Q: What does DFT-r2SCAN give for Co₂KGe₂ (space group I4/mmm)?
A: The maximum magnetic moment on an individual atom is 0.73 μB, the magnetization is 0.00 T, the unsigned degree of spin polarisation at E_F is 0.00 % and the magnetic energy difference ΔE = E_other − E_FM (lowest-energy other order) is -5 meV per magnetic atom.

Experiment gives VPO4 (Cmcm) an ordered moment of 0.8 μB (for V, 2 K, neutron powder diffraction).
Task: estimate the r2SCAN+U result for CrVO4-type vanadium(III) orthophosphate.
Answer: maximum magnetic moment on an individual atom 1.52 μB, magnetization 0.00 T and magnetic energy difference ΔE = E_other − E_FM (lowest-energy other order) -22 meV per magnetic atom

Task: estimate the r2SCAN+rVV10 result for MoNi₂S₅ (space group C2/m).
Answer: maximum magnetic moment on an individual atom 0.80 μB, magnetization 0.01 T and unsigned degree of spin polarisation at E_F 38 %

Task: estimate the DFT-r2SCAN result for CoSc₃C₄ (space group Immm) (remark: the magnetic order is undecided).
Answer: maximum magnetic moment on an individual atom 0.55 μB, magnetization 0.00 T, unsigned degree of spin polarisation at E_F 0.00 % and magnetic energy difference ΔE = E_other − E_FM (lowest-energy other order) -6 meV per magnetic atom

Q: What does DFT-r2SCAN give for AlCrV₂ (space group F4̄3m)?
A: The maximum magnetic moment on an individual atom is 2.72 μB, the magnetization is 0.21 T and the unsigned degree of spin polarisation at E_F is 100 %.

Task: estimate the DFT-r2SCAN result for Sc2Mg3Co3 (space group P-3m1) (remark: the magnetic order is undecided).
Answer: maximum magnetic moment on an individual atom 1.70 μB, magnetization 0.27 T, unsigned degree of spin polarisation at E_F 27 % and magnetic energy difference ΔE = E_other − E_FM (lowest-energy other order) 2 meV per magnetic atom

Q: What does DFT-r2SCAN give for Cu₂Ti₄Ba (space group Cmcm) (remark: the magnetic order is undecided)?
A: The maximum magnetic moment on an individual atom is 0.33 μB, the magnetization is 0.06 T and the unsigned degree of spin polarisation at E_F is 10 %.

Q: What does DFT-r2SCAN give for Co₈Mn₄Ge₃P (space group Pm3̄m)?
A: The maximum magnetic moment on an individual atom is 3.66 μB, the magnetization is 1.36 T, the unsigned degree of spin polarisation at E_F is 18 % and the magnetic energy difference ΔE = E_other − E_FM (lowest-energy other order) is 55 meV per magnetic atom.

Task: estimate the DFT-r2SCAN result for Sc5C2 (space group P21/m) (remark: the magnetic order is undecided).
Answer: maximum magnetic moment on an individual atom 0.17 μB, magnetization 0.00 T, unsigned degree of spin polarisation at E_F 0.00 % and magnetic energy difference ΔE = E_other − E_FM (lowest-energy other order) -1 meV per magnetic atom

Task: estimate the DFT-r2SCAN result for Nb₄FeTe₄ (space group P4/mcc) (remark: the magnetic order is undecided).
Answer: maximum magnetic moment on an individual atom 1.80 μB, magnetization 0.00 T, unsigned degree of spin polarisation at E_F 0.00 % and magnetic energy difference ΔE = E_other − E_FM (lowest-energy other order) 0.0 meV per magnetic atom

Q: What does DFT-HSE06 give for RuZnY₂O₆ (space group P2₁/m) (remark: the magnetic order is undecided)?
A: The maximum magnetic moment on an individual atom is 1.17 μB, the magnetization is 0.19 T and the magnetic energy difference ΔE = E_other − E_FM (lowest-energy other order) is 0.0 meV per magnetic atom.

Task: estimate the r2SCAN+U result for Ti₈Cs₃₁O₃₁ (space group P1) (remark: the magnetic order is undecided).
Answer: maximum magnetic moment on an individual atom 0.26 μB and magnetization 0.01 T

Q: What does r2SCAN+U give for V₃ZnO₇ (space group Pnma)?
A: The maximum magnetic moment on an individual atom is 0.73 μB, the magnetization is 0.26 T and the magnetic energy difference ΔE = E_other − E_FM (lowest-energy other order) is 1 meV per magnetic atom.

Task: estimate the DFT-r2SCAN result for WPt₂O₅ (space group P1).
Answer: maximum magnetic moment on an individual atom 0.25 μB, magnetization 0.00 T, unsigned degree of spin polarisation at E_F 7 % and magnetic energy difference ΔE = E_other − E_FM (lowest-energy other order) -4 meV per magnetic atom

Q: What does r2SCAN+U give for Cu₃O₄ (space group P2₁/c)?
A: The maximum magnetic moment on an individual atom is 0.60 μB and the magnetization is 0.00 T.

Task: estimate the r2SCAN+U result for CaAgCoF6 (space group P212121) (remark: the magnetic order is undecided).
Answer: maximum magnetic moment on an individual atom 3.10 μB, magnetization 0.00 T and magnetic energy difference ΔE = E_other − E_FM (lowest-energy other order) -1 meV per magnetic atom